First-principles data

formula  symmetry  system  theory  remark  result  lab value
Hf2Zr2C3N  R-3m  ε_biax = -2.4% in the (0001) plane  GGA-PBEsol  -  εzz (z normal to the (0001) plane) 1.337 %  -
Li5TaO5  C2/m  -  GGA-PBE  -  shortest bond length from O to its first coordination sphere 1.949 angstrom; longest center-to-vertex distance in the O coordination polyhedron 2.137 angstrom  -
sulvanite Cu3VS4  P-43m  -  r2SCAN+D3(BJ)-ATM  -  lowest ω_opt(Γ) (< 0 if imaginary) 92.94 cm-1; average ε∞ 6.976; direction-averaged n(0) 2.641; birefringence (ne − no) 0.000  -
Ba2AlNbO6  Fm-3m  -  r2SCAN+rVV10  -  G_Hill 108.9 GPa; VRH-averaged elastic modulus E 271.9 GPa; ν (Hill average) 0.248; polycrystalline longitudinal sound velocity 7.087 km s⁻¹; speed of sound (shear waves, polycrystal) 4.100 km s⁻¹  -
MgZnGe2O6  R3  -  MACE-MPA-0+D3(BJ) (machine-learned potential)  -  lowest ω_opt(Γ) (< 0 if imaginary) 135.2 cm-1  -
Cd3P2  Pn-3m  -  GGA-PBEsol  doubtful  density of electronic states g(E) within roughly 0.2 eV on either side of the Fermi level 0.100 states/eV per atom  -
Si6C5  C2/m  -  MACE-MPA-0 (machine-learned potential)  -  cell volume per atom 9.7 Å³ per atom  -
InGa2N3  Cm  -  PBE+D3(BJ)  -  computed direct band gap 0.764 eV  -
Hg2SeTe  P-4m2  at the lattice parameters of Cd2SeTe  GGA-PBE  -  lowest ω_opt(Γ) (< 0 if imaginary) 11.71 cm-1  -
wurtzite-derived orthorhombic zinc tin nitride  Pna21  -  r²SCAN  -  a 5.854 angstrom; unit-cell edge length b 6.738 angstrom; c-axis lattice parameter 5.480 angstrom; volumetric mass density 6.518 g cm⁻³; average nearest-neighbor distance ⟨dNN⟩ 2.051 angstrom  ZnSnN2 (Pna21): a = 5.954 Å (film, synchrotron XRD, on the paper's own axes)
chromium monocarbide  P-6m2  at the lattice parameters of WC  GGA-PBE  -  net spin moment 0.00 Bohr magnetons per atom  -
AlB7N6P2  Cm  at 1.5 GPa  PBE+D4  -  hole effective mass (harmonic mean over directions) 0.423 m0  -
AlIn2N3  Cc  -  HSE  -  computed band gap Eg 1.79 eV  -
CrGa4  Im-3m  -  PBE+rVV10L  -  density of electronic states g(E) within roughly 0.4 eV on either side of the Fermi level 0.143 states/eV per atom  -
hexagonal PtSn  -  uniaxial [0001] strain of -1.5%  GGA-PBEsol  -  cell volume per atom 19.9 Å³ per atom  unstrained PtSn (P63/mmc): volume = 19.81 Å³/atom (diffraction)
PbCdSe2  Cm  -  DFT-LDA  doubtful  hole effective mass (harmonic mean over directions) 0.343 m0  -
silver bismuth sulfide  R-3m  uniaxial [11-20] strain of +1.2%  CHGNet 0.3.0+D3(BJ) (machine-learned potential)  without LO-TO splitting  highest phonon wavenumber at q = 0 (without LO–TO splitting) 197 cm-1  -
LiNiSn2  P-3m1  -  MACE-MPA-0 (machine-learned potential)  -  formation energy per atom -0.24 eV per atom  -
K5Cl3Br2  Immm  -  PET-OMat-S (machine-learned potential)  -  cell volume per atom 34.6 Å³ per atom  -
K2Na3Ag3Se4  Cm  -  GGA-PBE  -  formation energy per atom -0.75 eV per atom  -
Ru3Cu4Al3  Pm  at 5 GPa  r²SCAN  -  cell volume per atom 12.5 Å³ per atom  -
Hf2ZrGeS8  P-42m  at 5 GPa  DFT-LDA  -  cell volume per atom 18.1 Å³ per atom  -
WMoO6  P4cc  -  SevenNet-0 (machine-learned potential)  -  cell volume per atom 14.4 Å³ per atom  -
WTiSe3Te  -  two-dimensional crystal  GGA-PBE  doubtful  workfunction 5.45 eV  -